First-principles data

Task: estimate the HSE06 result for K2NiF6 (space group Fm-3m).
Answer: calculated bandgap 4.57 eV

Task: estimate the HSE06 result for MgBeTe2 (space group I-42d).
Answer: calculated bandgap 2.86 eV

Task: estimate the HSE06 result for KInO2 (space group R-3m).
Answer: calculated bandgap 3.73 eV

Q: What does HSE06 give for half-Heusler LiMgSb (space group F-43m)?
A: The calculated bandgap is 1.66 eV.

Q: What does HSE06 give for Sr2YSbO6 (space group Fm-3m)?
A: The calculated bandgap is 5.50 eV.

Task: estimate the HSE06 result for Rb2TeO3 (space group C2/m).
Answer: calculated bandgap 4.84 eV

Task: estimate the HSE06 result for Ba2AlNbO6 (space group Fm-3m).
Answer: calculated bandgap 4.48 eV

Q: What does r2SCAN+rVV10 give for Tl2HgGeSe4 (space group I-42m)?
A: The calculated bandgap is 0.88 eV.
Experiment gives Tl2HgGeSe4 (I-42m) a band gap of 1.28 eV (tetragonal I-42m, 300 K, optical absorption).